First-principles data

rVV10 gives I_S (site 3 of 3) in trigonal Hf2PtS6 (#164) (substitution level 1/24) an energy of substitution of 0.96 eV.

EAM (force field) gives MgZr4Cu (P4/mmm) an average volume per atom of 20.5 Å³/atom.

DFT (r2SCAN) gives Cd_In (site 2 of 5) in triclinic In5AlPSb5 (#1) (substitution level 1/20) a lattice parameter along the a axis of 4.494 Å, a lattice constant b of 9.011 Å, a length of lattice vector c of 10.11 Å, an average nearest-neighbor distance at the 4-coordinate dopant site of 2.745 Å and a volume change per atom of -0.261 %.

DFT (r2SCAN) gives a (110) thin film of Ru3PtGeSi3 (thickness ~11 Å, Pb replacing the outermost Si atoms) a WF of 3.93 eV.

DFT (PBEsol) predicts that neutral V_Ga (next to 3 As and 1 P) in orthorhombic Ga5P3As2 (#44) (supercell size: 50 atoms, reference: pure elements) (remark: doubtful) has an E_form of 3.30 eV.

DFT (r2SCAN) gives Ti_Nb (next to 12 Nb, 1 Pd and 1 W) in tetragonal Nb6WPd (#139) (substitution level 1/24) an energy of substitution of -0.05 eV.

r2SCAN+rVV10 gives cubic TaWCr2 (#225) a formation energy from the elements of 0.08 eV per atom.

DFT (LDA) gives Ra_Rb in tetragonal RbCuO (#139) (substitution level 1/12) (remark: doubtful) a total magnetic moment per cell of 0.038 Bohr magnetons and a highest spin magnetic moment among all atomic sites of 0.001 Bohr magnetons.

MACE-MPA-0 (machine-learned potential) gives hexagonal CeHg3 (#194) an elastic stiffness c44 of 13.49 GPa, a Hill-averaged Poisson ratio of 0.340, a longitudinal acoustic velocity (polycrystalline average) of 2.319 km s⁻¹, an aggregate shear-wave velocity VS of 1.141 km s⁻¹ and a θD from the mean sound velocity of 129.3 K.

DFT (LDA) gives neutral Si_Te in tetragonal TaSiTe (#129) (supercell size: 24 atoms, reference: pure elements) (remark: doubtful: it includes the strain energy of another functional's geometry) an E_form of 1.31 eV.

DFT (PBEsol) predicts that a neutral H vacancy (4-fold site) in FrNaH2 (P4/nmm) (32-atom cell) has a calculated largest gap near EF of 1.693 eV and a calculated energy gap between occupied and unoccupied states of 0.287 eV.

hybrid DFT (HSE06) gives hexagonal WRh3 (#194) a mean density of states in a window of roughly ±0.4 eV centred on EF of 0.539 states/eV per atom.

optB88-vdW predicts that Hg_Zn (site 1 of 3) in tetragonal SrZn11 (#141) (substitution level 1/22) (remark: doubtful: it includes the strain energy of another functional's geometry) has an energy of substitution of -0.01 eV.

r2SCAN+rVV10 gives hexagonal VNi3(0001) (#194) (film thickness 8.2 Å) a surface energy per unit area of 2.71 J/m^2.

DFT (PBEsol) gives the (100) surface of MoP2 (Cmc21) (4.7 Å film) a calculated energy band gap of 0.00 eV. In experiments on bulk MoP2 (orthorhombic Cmc21), the band gap is 0 eV (metallic, no gap).

DFT (PBEsol) predicts that neutral V_Ag (site 3 of 3) in monoclinic Ag5Al3 (#12) (periodic cell with 24 atoms) has a mean density of states in a window of roughly ±0.4 eV centred on EF of 0.267 states/eV per atom.

TPSSh gives tetragonal SrCuSeF (#129) a calculated largest gap near EF of 2.127 eV and a calculated energy gap between occupied and unoccupied states of 2.127 eV. Experimentally, SrCuSeF (P4/nmm) has an optical gap of 2.8 eV (at an unstated temperature, by optical transmission, on a film).

r2SCAN+rVV10 gives triclinic Al3Sc6InGa2N12 (#2) a directional harmonic mean hole mass ⟨1/mh*⟩⁻¹ of 0.647 m₀.

hybrid DFT (HSE06) predicts that tetragonal VRu4Ge3(100) (#139) (film thickness 6.3 Å) has a WF of 4.73 eV.

DFT (LDA) predicts that neutral V_Ni in cubic Sr2FeNiO6 (#225) (periodic cell with 40 atoms) has a mean density of states in a window of roughly ±0.4 eV centred on EF of 0.754 states/eV per atom, a total magnetic moment per cell of 17.02 Bohr magnetons and a highest spin magnetic moment among all atomic sites of 2.475 Bohr magnetons.

LMBJ gives cubic BaY2O4 (#227) a calculated largest gap near EF of 5.345 eV and a calculated energy gap between occupied and unoccupied states of 5.345 eV.

DFT (r2SCAN) gives orthorhombic KSnH(100) (#40) (film thickness 7.0 Å) a valence band maximum below the vacuum level of 2.63 eV.

r2SCAN+D3(BJ) gives trigonal HfSn2S6 (#164) a lattice parameter along the a axis of 3.645 Å and a length of lattice vector c of 17.75 Å.

DFT (r2SCAN) gives Pd substituting for Zn in Cu2ZnSiS4 (Pmn21) (1 in 4) a lattice parameter along the a axis of 7.364 Å, a lattice constant b of 6.330 Å, a length of lattice vector c of 6.156 Å, an average nearest-neighbor distance at the 4-coordinate dopant site of 2.422 Å and a volume change per atom of 0.103 %.

optB88-vdW predicts that neutral V_Zn in tetragonal Mg3Zn2Sn (#123) (supercell size: 54 atoms, reference: pure elements) (remark: doubtful: it includes the strain energy of another functional's geometry) has an E_form of 0.30 eV.

rVV10 predicts that a 2D slab of monoclinic NbW4S8Se2 (#8) (2-layer slab) has a mean density of states in a window of roughly ±0.2 eV centred on EF of 0.275 states/eV per atom.

DFT (r2SCAN) gives neutral O_i in orthorhombic HfNb2IrO8 (#65) (periodic cell with 24 atoms) a mean density of states in a window of roughly ±0.4 eV centred on EF of 0.037 states/eV per atom.

DFT (LDA) gives tetragonal MgMo2Si2(100) (#127) (film thickness 13.2 Å) a WF of 4.56 eV.

DD-r2SCANH gives neutral Li_i in monoclinic PbCd5S3Se3 (#8) (periodic cell with 36 atoms) (remark: doubtful: the k-mesh, or the interpolation on it, may be too coarse) a calculated largest gap near EF of 1.522 eV, a total magnetic moment per cell of 1 Bohr magnetons and a highest spin magnetic moment among all atomic sites of 0.036 Bohr magnetons.

HSE06+D3(BJ) gives rhombohedral InGaZnO4(11-20) (#160) (film thickness 6.6 Å) a calculated energy band gap of 3.13 eV. In the lab, bulk InGaZnO4 (R-3m) shows a band gap of 3.27 eV (powder, optical gap).

MS1 gives a 2D slab of ZrNCl an E_vac − E_CBM of 4.46 eV.

TASK gives tetragonal YAgSe2(100) (#113) (film thickness 9.9 Å) an E_vac − E_CBM of 3.74 eV.